DFT results

Crystal	Space group	Case	Functional	Remark	Result	experiment
cubic VIr<sub>3</sub>	Pm-3m	pressure: 9 GPa	BEEF-vdW	-	mean density of states in a window of roughly ±0.2 eV centred on E<sub>F</sub> 0.558 states/eV per atom; average band velocity magnitude at E<sub>F</sub> 4.708 10⁵ m/s	-
orthorhombic Nb<sub>2</sub>CN	Cmc2<sub>1</sub>	-	DFT (LDA)	-	mean density of states in a window of roughly ±0.2 eV centred on E<sub>F</sub> 0.519 states/eV per atom	-
rhombohedral Ba<sub>2</sub>SrRuS<sub>6</sub>	R-3	-	DFT-HSE06	not the ground state	mean density of states in a window of roughly ±0.2 eV centred on E<sub>F</sub> 0.279 states/eV per atom; spin polarisation in the vicinity of the Fermi level -99.23 %; maximum local spin moment 1.856 Bohr magnetons	-
hexagonal Zr<sub>3</sub>In	P6<sub>3</sub>/mmc	-	AM05	-	mean density of states in a window of roughly ±0.2 eV centred on E<sub>F</sub> 0.957 states/eV per atom	-
orthorhombic TaV<sub>2</sub>Si<sub>6</sub>	C222	-	vdW-DF	-	mean density of states in a window of roughly ±0.2 eV centred on E<sub>F</sub> 0.503 states/eV per atom	-
tetragonal W<sub>3</sub>Fe<sub>5</sub>	P4/mmm	pressure: 4.5 GPa	DFT-r2SCAN	-	mean density of states in a window of roughly ±0.2 eV centred on E<sub>F</sub> 0.520 states/eV per atom; spin polarisation in the vicinity of the Fermi level 13.76 %; maximum local spin moment 2.434 Bohr magnetons	-
ScPdNi4	F-43m	+3% uniaxial strain along [110]	DFT-HSE06	-	mean density of states in a window of roughly ±0.2 eV centred on E<sub>F</sub> 0.757 states/eV per atom; E<sub>strain</sub> 6.462 meV per atom; σ (uniaxial, tension positive) 5.510 GPa	-
CdYZn4	P6/mmm	-	HISS	-	mean density of states in a window of roughly ±0.2 eV centred on E<sub>F</sub> 0.377 states/eV per atom	-
hexagonal Ti<sub>2</sub>CuAg<sub>3</sub>	P-6m2	-0.75% isotropic strain within the (11-20) plane	DFT-r2SCAN	-	mean density of states in a window of roughly ±0.2 eV centred on E<sub>F</sub> 0.689 states/eV per atom; E<sub>strain</sub> 1.366 meV per atom; mean in-plane stress (negative in compression) -1.786 GPa	-
TiV2S4Se2	P-3m1	-	DFT (LDA)	-	mean density of states in a window of roughly ±0.2 eV centred on E<sub>F</sub> 0.527 states/eV per atom; spin polarisation in the vicinity of the Fermi level 6.82 %; maximum local spin moment 0.633 Bohr magnetons	-
rhombohedral La<sub>2</sub>Rh	R-3m	-1.6% isotropic strain within the (0001) plane	MS2	-	mean density of states in a window of roughly ±0.2 eV centred on E<sub>F</sub> 1.052 states/eV per atom; average band velocity magnitude at E<sub>F</sub> 3.419 10⁵ m/s	-
α-Al	-	strained +2.25% in shear between [001] and [110]	DFT-PBEsol	-	mean density of states in a window of roughly ±0.2 eV centred on E<sub>F</sub> 0.386 states/eV per atom; average band velocity magnitude at E<sub>F</sub> 14.78 10⁵ m/s; Drude plasma energy ħω_p averaged over directions 12.38 eV; direction-averaged resistivity scaling figure of merit (ρ<sub>0λ</sub>) 5.141 10⁻¹⁶ Ω m²; E<sub>strain</sub> 1.185 meV per atom; shearing stress 1.111 GPa	unstrained Al (Fm-3m): plasma energy 14.76 eV (Drude fit to measurements, epsilon infinity taken as 1), product of resistivity and mean free path 7.6 10⁻¹⁶ Ω m² (single crystal, by Fuchs' model, residual resistivity against thickness)
triclinic W<sub>8</sub>NbMo	P-1	biaxially strained by -4.5% in the (001) plane, cell otherwise fixed	HSE12s+SOC	doubtful	mean density of states in a window of roughly ±0.2 eV centred on E<sub>F</sub> 0.325 states/eV per atom	-
tetragonal LuMn<sub>2</sub>Si<sub>2</sub>	I4/mmm	-	LDA+U	-	mean density of states in a window of roughly ±0.2 eV centred on E<sub>F</sub> 0.536 states/eV per atom; spin polarisation in the vicinity of the Fermi level 14.18 %; maximum local spin moment 1.577 Bohr magnetons	-
monoclinic ReW2S5Te	Cm, monoclinic	-	DFT (LDA)	-	mean density of states in a window of roughly ±0.2 eV centred on E<sub>F</sub> 0.531 states/eV per atom	-
tetragonal BaRu<sub>2</sub>P<sub>2</sub>	I4/mmm	-	DFT-PBEsol	-	mean density of states in a window of roughly ±0.2 eV centred on E<sub>F</sub> 0.324 states/eV per atom	-